Computed values

Calculations on L21 LuAu2In with vdW-DF-C09 yield an atomic volume of 19.9 Å3/atom. In experiments on it, the volume is 19.84 Å³/atom (diffraction).

Calculations on indium(III) fluoride (R-3c) (relaxed from the R32 structure) with vdW-DF-C09 yield an atomic volume of 14.1 Å3/atom. As measured, it has a volume of 15.19 Å³/atom (diffraction).

Calculations on TaW2Mo2C5 (P-6m2) (P-6m2 order with 13% unlike pairs) with PBEsol yield an atomic volume of 10.4 Å3/atom.

With PET-OMat-S (machine-learned potential), we obtain for tantalum(IV) oxide (I4_1/a) an atomic volume of 12.0 Å3/atom.